Simulation summary

formula; symmetry; case; method; remark; result; experimental value
AuPdRhZr; Pmmm; uniaxial [010] strain of +1.6%, laterally clamped; DFT (LDA); -; calculated band gap 0.00 eV; -
BWO; Aea2; -0.75% strain applied along the [010] axis; DFT-PBEsol; -; volume 13.7 Å³/atom; unstrained Bi2WO6 (Pca21): volume 13.53 Å³/atom (296 K, diffraction)
LaSi2; P6/mmm; -; r2SCAN-L; -; volume 21.6 Å³/atom; -
KRbSe; P4/nmm; -; AM05; doubtful; hole mass (harmonic mean over directions) 1.644 m_e; -
HfZn5; Cmmm; -; r2SCAN-L; -; formation energy -0.11 eV/atom; -
MgBi2Te4; R-3m; +3.6% shear strain between [0001] and [1-100]; DD-r2SCANH; -; calculated smallest direct gap 1.233 eV; -
Cd3Te4Zn; Amm2; -; PET-OMat-S (machine-learned potential); -; formation energy -0.46 eV/atom; -
K2PdClBr3; Amm2; -; DFT-r2SCAN; -; highest zone-centre vibration of the computed cell 294.6 cm⁻¹; -
PPt5Sc; P4/mmm; -; optB88-vdW; -; volume 16.0 Å³/atom; -
CsH2RbS2; Pm; -; DFT-PBEsol; "doubtful: the differences between the cells may be largely numerical noise or rounding; without LO-TO splitting"; highest zone-center phonon frequency 2568 cm-1; -
Ge2Sn3; R3m; -; DFT-HSE06; -; volume 30.0 Å³/atom; -
CoAuSn4; P4/mmm; -; DFT-HSE06; without LO-TO splitting; highest zone-center phonon frequency 178 cm-1; -
HgPb4Te6Zn; P3m1; -; DFT-r2SCAN; -; mean electron effective mass 0.43 m_e; -
NbRh; P2/m; -; DFT-HSE06; -; volume 15.5 Å³/atom; NbRh (P4/mmm): volume 15.38 Å³/atom (diffraction)
In2La3Zn; P4/mmm; +0.75% equibiaxial strain in (001); DFT-r2SCAN; -; "lattice constant a 3.863 Å; lattice constant c 11.92 Å; density 6.648 g/cm³; mean distance to the nearest neighbour 3.346 Å; shortest distance from Zn to its first shell of neighbours 3.255 Å; longest distance from Zn to its first shell of neighbours 3.255 Å"; -
AgSTl; Pnma; -; DFT-HSE06; -; calculated smallest direct gap 1.097 eV; -
cadmium hafnate; R-3; +0.8% equibiaxial strain in (10-10); DFT-HSE06; without LO-TO splitting; highest zone-center phonon frequency 652 cm-1; -
AlPtRuTi; F-43m; -; DFT-r2SCAN; -; "density of states within about 0.2 eV of the Fermi level 0.892 states/eV per atom; mean Fermi velocity 2.609 10⁵ m/s"; -
Hg2Pb3Se5; R3m; -; HLE17; -; calculated band gap 0.97 eV; -
SrSnP; P4/nmm; -; DFT-PBEsol; -; volume 27.7 Å³/atom; -
P4SbSc5; Immm; cell parameters taken from Y5SbP4; DFT-HSE06; -; calculated band gap 0.00 eV; -
beta-HgS; F-43m; +0.5% uniaxial strain along [001]; DFT-PBEsol; -; "energy relative to the unstrained cell 0.025 meV/atom; uniaxial stress, positive in tension 0.106 GPa"; -
Ca2GeSe4; Ama2; -; SevenNet-0 (machine-learned potential); -; formation energy -1.24 eV/atom; -
Ba2MgV2O8; R-3m; -; PET-OMat-S+D3(BJ) (machine-learned potential); -; volume 14.9 Å³/atom; -